According to MACE-MPA-0 (machine-learned potential), Mn2SeTe (P3m1) (remark: not the ground state; without LO-TO splitting) has a maximum zone-center phonon frequency (no LO-TO splitting) of 199 1/cm.
At the EAM (force field) level, TiMoAl (F-43m) (remark: without LO-TO splitting) shows a maximum zone-center phonon frequency (no LO-TO splitting) of 187 1/cm.
Experiment gives unstrained NbC (Fm-3m) a zone-centre TO phonon of 17 THz (zone-centre optical mode, TO and LO not distinguished). At the r2SCAN level, rock-salt niobium carbide (+2.4% biaxial strain in the (001) plane) (remark: without LO-TO splitting) shows a maximum zone-center phonon frequency (no LO-TO splitting) of 532 1/cm.
According to PBEsol, OsSi (Pm-3m) (remark: without LO-TO splitting) has a maximum zone-center phonon frequency (no LO-TO splitting) of 248 1/cm.
When unstrained GaS (hexagonal layered, P63/mmc) is measured, the highest zone-centre phonon is 360 cm⁻¹ (300 K, Raman spectroscopy). According to PBE+D3(BJ), beta-gallium(II) sulfide (+1.5% biaxial strain in the (0001) plane) (remark: without LO-TO splitting) has a maximum zone-center phonon frequency (no LO-TO splitting) of 348 1/cm.
According to r2SCAN, AlB2-type NbB2 (P6/mmm) (+1% uniaxial strain along [0001]) (remark: without LO-TO splitting) has a maximum zone-center phonon frequency (no LO-TO splitting) of 808 1/cm.
At the PET-OMat-S (machine-learned potential) level, cubic Fe3Mg3As4 (P-43m) (remark: not the ground state; without LO-TO splitting) shows a maximum zone-center phonon frequency (no LO-TO splitting) of 292 1/cm.
At the EAM (force field) level, orthorhombic AuPd2 (Immm) (+4.5% shear strain between [100] and [010]) (remark: without LO-TO splitting) shows a maximum zone-center phonon frequency (no LO-TO splitting) of 171 1/cm.
At the LDA level, MgZnO2 (P3m1) (+1% biaxial strain in the (11-20) plane) (remark: without LO-TO splitting) shows a maximum zone-center phonon frequency (no LO-TO splitting) of 569 1/cm.
At the PBE+D3(BJ) level, InTeCl (P63mc) (remark: without LO-TO splitting) shows a maximum zone-center phonon frequency (no LO-TO splitting) of 209 1/cm.
At the EAM (force field) level, L10 CuNi (remark: without LO-TO splitting) shows a maximum zone-center phonon frequency (no LO-TO splitting) of 277 1/cm.
When unstrained Ta2NiS5 (orthorhombic layered, Cmcm) is measured, the highest zone-centre phonon is 392.6 cm⁻¹ (single crystal, Raman spectroscopy). According to PBE+D3(BJ), orthorhombic tantalum nickel sulfide (Cmcm) (+1% biaxial strain in the (010) plane, other dimensions held) (remark: without LO-TO splitting) has a maximum zone-center phonon frequency (no LO-TO splitting) of 393 1/cm.
According to PET-OMat-S (machine-learned potential), monoclinic SnTi5N6 (C2/m) (remark: without LO-TO splitting) has a maximum zone-center phonon frequency (no LO-TO splitting) of 615 1/cm.
According to SevenNet-l3i5 (machine-learned potential), trigonal GaInCu2O4 (P-3m1) (remark: without LO-TO splitting) has a maximum zone-center phonon frequency (no LO-TO splitting) of 692 1/cm.
According to PBE, ZnCuO2 (P4/mmm) (remark: without LO-TO splitting) has a maximum zone-center phonon frequency (no LO-TO splitting) of 663 1/cm.
Experimentally, unstrained BN (hexagonal, AA' stacking, P63/mmc) has a highest zone-centre phonon of 1366 cm⁻¹ (Raman spectroscopy). At the rev-vdW-DF2 level, BN (P-6m2) (-3% uniaxial strain along [11-20]) (remark: without LO-TO splitting) shows a maximum zone-center phonon frequency (no LO-TO splitting) of 1426 1/cm.
Experiment gives Sb (R-3m) a highest zone-centre phonon of 150 cm⁻¹ (at room temperature, by Raman spectroscopy, on crystalline antimony of 99.999% purity). At the PBEsol level, A7 antimony (+2.25% biaxial strain in the (0001) plane, other dimensions held) (remark: without LO-TO splitting) shows a maximum zone-center phonon frequency (no LO-TO splitting) of 134 1/cm.
According to PET-MAD-S 1.6 (machine-learned potential), rhombohedral Al2CS (R3m) (remark: without LO-TO splitting) has a maximum zone-center phonon frequency (no LO-TO splitting) of 743 1/cm.
According to SevenNet-l3i5 (machine-learned potential), trigonal Mo2WZrN4 (P-3m1) (remark: without LO-TO splitting) has a maximum zone-center phonon frequency (no LO-TO splitting) of 564 1/cm.
According to MACE-MPA-0 (machine-learned potential), tetragonal Al2Ru (I4/mmm) (at 8 GPa) (remark: without LO-TO splitting) has a maximum zone-center phonon frequency (no LO-TO splitting) of 454 1/cm.
According to MACE-MPA-0 (machine-learned potential), ZnSiN2 (P3m1) (+2.25% biaxial strain in the (0001) plane, other dimensions held) (remark: without LO-TO splitting) has a maximum zone-center phonon frequency (no LO-TO splitting) of 929 1/cm.
According to PBE, cubic ZnMn (Pm-3m) (remark: not the ground state; without LO-TO splitting) has a maximum zone-center phonon frequency (no LO-TO splitting) of 232 1/cm.
At the MACE-MPA-0 (machine-learned potential) level, rhombohedral Cu2NiCo (R-3m) (remark: without LO-TO splitting) shows a maximum zone-center phonon frequency (no LO-TO splitting) of 252 1/cm.
At the PET-MAD-S 1.6 (machine-learned potential) level, tetragonal InSc2YN4 (I4/mmm) (+2.25% uniaxial strain along [100]) (remark: without LO-TO splitting) shows a maximum zone-center phonon frequency (no LO-TO splitting) of 548 1/cm.